First-principles data

BaIrGeO6 (P312), (11-20) surface, 10.2 Å film
functional: PBEsol
remark: not the ground state; doubtful: the cell isn't fully relaxed
magnetic moment per atom: 0.11 μB/atom

Co$_{3}$Mn (I4/mmm)
functional: r2SCAN
magnetic moment per atom: 2.08 μB/atom
experiment: Co0.75Mn0.25 (alloy, Fm-3m): saturation moment per atom = 0.5 μB (magnetisation)

Ni3In (Pm-3m), (311) surface, 6.7 Å film
functional: LDA
magnetic moment per atom: 0.09 μB/atom

Co$_{8}$N (Fm$\bar{3}$m), (1 1 1)-oriented surface, film thickness 4.1 Å
functional: r2SCAN
magnetic moment per atom: 1.68 μB/atom

Mn$_{2}$GeSe$_{4}$ (I$\bar{4}$2m), (1 0 1)-oriented surface, film thickness 10.1 Å
functional: PBEsol
remark: not the ground state
magnetic moment per atom: 1.43 μB/atom

iron(II) niobate (FeNb$_{2}$O$_{6}$) (C2/m)
functional: PBEsol
magnetic moment per atom: 0.44 μB/atom

Pt$_{4}$Co$_{5}$Fe (Amm2)
functional: BEEF-vdW
magnetic moment per atom: 1.31 μB/atom

Li4IrO4 (I4/m), (101) surface, 9.8 Å film
functional: r2SCAN
remark: not the ground state; doubtful: two programs disagree under PBEsol
magnetic moment per atom: 0.33 μB/atom

Pd$_{13}$Rh$_{2}$ (P$\bar{1}$), (1 0 0)-oriented surface, film thickness 9.0 Å
functional: HSE06
magnetic moment per atom: 0.58 μB/atom

Sn$_{4}$Pt$_{4}$MnLi$_{3}$ (P$\bar{4}$3m)
functional: PBEsol
remark: not the ground state
magnetic moment per atom: 0.30 μB/atom

EuH2 (Pnma), (001) surface, 13.8 Å film
functional: r2SCAN
magnetic moment per atom: 2.33 μB/atom

Ni$_{6}$CoFe$_{3}$ (P2$_{1}$/m), (0 1 0)-oriented surface, film thickness 6.0 Å
functional: r2SCAN+rVV10
magnetic moment per atom: 1.54 μB/atom

CoNd2BaO5(100) surface (Immm), slab thickness = 3.7 Å
functional: r2SCAN
magnetic moment per atom: 1.00 μB/atom

Rb$_{2}$P$_{2}$MnS$_{6}$ (P2$_{1}$/c), (0 1 0)-oriented surface, film thickness 6.1 Å
functional: GAM
magnetic moment per atom: 0.45 μB/atom

NiRhBa$_{2}$ (R3m), (11$\bar{2}$0)-oriented surface, film thickness 6.4 Å
functional: r2SCAN
remark: doubtful
magnetic moment per atom: 0.13 μB/atom

CoRuTiGe (F$\bar{4}$3m), (1 1 0)-oriented surface, film thickness 6.3 Å
functional: HSE06
magnetic moment per atom: 0.25 μB/atom